| Compound | Space group | System | Method | Result | observed |
|---|---|---|---|---|---|
| NaBaTiBiO6 | F-43m | -1% biaxial strain in the (001) plane | DD-RSH-CAM | calculated smallest direct gap 3.351 eV | - |
| CsIF6 | R-3m | - | HSEsol | calculated smallest direct gap 5.220 eV; 50th-percentile optical transition energy 9.595 eV | - |
| ordered Cd0.25Zn0.75S | P-4m2 | - | DFT (LDA) | calculated smallest direct gap 1.549 eV | Cd0.25Zn0.75S (alloy, P63mc): band gap 3.2 eV (film, optical absorption) |
| Bi5SbS4Te5 | P3m1 | - | M06-2X | calculated smallest direct gap 2.950 eV | - |